First-principles data

Y6As2Sb3Bi (space group C2/m) (-1.5% biaxial strain in the (001) plane) was studied in DFT-r2SCAN, where its theoretical E$_{gap}$ equals 0.00 eV.
Within PET-OMat-S (machine-learned potential), ZnCd$_5$S$_2$Te$_4$ (space group P3m1) is found to have a G$_H$ of 14.83 GPa, an E$_{VRH}$ of 39.62 GPa, a stiffness matrix element C11 of 60.31 GPa, a stiffness matrix element C12 of 31.50 GPa, a stiffness matrix element C13 of 26.49 GPa and a stiffness matrix element C33 of 72.39 GPa.
Mg6GeO8 (space group Fm-3m) (+0.8% biaxial strain in the (001) plane) was studied in DFT-PBEsol, where its atomic volume equals 10.0 Å3/atom.
Within r2SCAN+rVV10, TiNi$_6$Pb (space group P4/mmm) is found to have an atomic volume of 12.2 Å3/atom.
AuCu$_2$AsSe$_4$ (space group P$\bar{4}$2m) was studied in PET-OMAD-S (machine-learned potential), where its lowest zone-center optical phonon frequency (negative if imaginary) equals 37.11 1/cm.
Ga$_2$In$_4$AsSb$_5$ (space group Pmm2) was studied in optB88-vdW, where its theoretical E$_{gap}$ equals 0.00 eV.
Mg$_2$Ge$_2$P$_3$As (space group C2) was studied in DFT-HSE06, where its bulk modulus equals 69 GPa.
RhPtAg2Al4 (space group P4mm) was studied in vdW-DF-cx, where its D(E) averaged from about 0.2 eV below to about 0.2 eV above E$_F$ equals 0.337 states/eV per atom.
Within rVV10, C$_{14}$H$_{14}$N$_4$O$_6$ (space group P$\bar{1}$) (+3% axial strain in the [100] direction) is found to have a lowest zone-center optical phonon frequency (negative if imaginary) of 43.19 1/cm.
MnB (space group I41/amd) was studied in DFT-HSE06 (remark: doubtful), where its atomic volume equals 8.8 Å3/atom. In experiments on MnB (Pnma), the volume is 8.59 Å³/atom (300 K, diffraction).
ZrTa$_3$C$_3$Si (space group R3m) was studied in DFT-PBEsol, where its atomic volume equals 12.8 Å3/atom.
Within DFT (LDA), Ni3Pt5Si4 (space group I-42m) (I-42m order with 42% unlike pairs) is found to have a D(E) averaged from about 0.4 eV below to about 0.4 eV above E$_F$ of 0.409 states/eV per atom.
Within B1WC, Cd$_2$Be$_2$SeTe$_3$ (space group P3m1) is found to have an atomic volume of 26.2 Å3/atom.
Within AM05, Na$_4$K$_2$I$_5$Cl (space group C2/m) is found to have a theoretical E$_{gap}$ of 3.69 eV.
Within DFT-r2SCAN, La$_2$ScTe (space group Cmme) is found to have an E$_f$ of -0.52 eV atom⁻¹.
Within SevenNet-0 (machine-learned potential), CaTi$_2$O$_5$ (space group P$\bar{1}$) is found to have a bulk modulus of 78 GPa.
Within TM, TaS2 (space group R-3m) is found to have a D(E) averaged from about 0.2 eV below to about 0.2 eV above E$_F$ of 0.519 states/eV per atom.
Hf$_2$TaRu (space group P4/mmm) was studied in rSCAN, where its atomic volume equals 18.3 Å3/atom.
CuIn$_3$P$_2$Te$_2$ (space group P$\bar{4}$m2) was studied in DFT-r2SCAN (remark: without LO-TO splitting), where its highest Γ-point phonon frequency equals 310 1/cm.
Within HSEsol, MgNi2O4 (space group I41/a) (spins ferromagnetic) is found to have a net magnetization of 0.29 Bohr magnetons per atom.
Within HSE06+D3(BJ), NbZrSe$_2$Te$_2$ (space group C2/m) is found to have a D(E) averaged from about 0.2 eV below to about 0.2 eV above E$_F$ of 0.412 states/eV per atom.
Within PET-OMat-S (machine-learned potential), Nb$_2$Ir$_3$Co$_3$ (space group P$\bar{6}$m2) is found to have a G$_H$ of 126.8 GPa, an E$_{VRH}$ of 325.5 GPa, a stiffness matrix element C11 of 443.6 GPa, a stiffness matrix element C12 of 177.0 GPa, a stiffness matrix element C13 of 138.5 GPa and a stiffness matrix element C33 of 463.5 GPa.
Within DFT-HSE06, CaMn$_2$Sb$_2$ (space group P$\bar{3}$m1) (using the CaMn$_2$Bi$_2$ cell parameters) is found to have a D(E) averaged from about 0.2 eV below to about 0.2 eV above E$_F$ of 0.126 states/eV per atom, a degree of spin polarisation around E$_F$ of -50.32 % and a largest local magnetic moment (spin contribution) of 4.456 Bohr magnetons. When unstrained CaMn2Sb2 (P-3m1) is measured, the ordered moment is 3.46 μB (for Mn, neutron diffraction).
Li$_2$BaGeSTeSe$_2$ (space group Cm) was studied in MACE-MPA-0 (machine-learned potential) (remark: without LO-TO splitting), where its highest Γ-point phonon frequency equals 338 1/cm.